HSE06 run on AgIn5Te8 (space group F-43m) finished: calculated electronic band gap E_g with SOC included = 0.00 eV; vs measured: AgIn5Te8 (alloy, I-42m): band gap = 0.99 eV (UV-vis absorption)
r2SCAN run on Cu-Ag-In compound CuAg8In2 (space group C2/m, no. 12) finished: ⟨q_Bader⟩(Cu) = 0.12 e, ⟨q_Bader⟩(Ag) = -0.11 e, ⟨q_Bader⟩(In) = 0.37 e
r2SCAN shifted to the HSE06 gap+SOC run on SrAgBiS3 (space group P21/m) finished: n(589 nm) for E ⊥ bc = 3.21, real part of the refractive index for E ∥ c at 589 nm = 3.39, index of refraction for b-polarized light (589 nm) = 3.40
r2SCAN run on VFeCoSi (space group F-43m) finished: ε_2 at 0.5 eV excluding the intraband (Drude) term = 1.0, ε_2 at 0.75 eV excluding the intraband (Drude) term = 34, ε_2 at 1 eV excluding the intraband (Drude) term = 25, ε_2 at 1.25 eV excluding the intraband (Drude) term = 16, ε_2 at 1.5 eV excluding the intraband (Drude) term = 15, ε_2 at 2 eV excluding the intraband (Drude) term = 31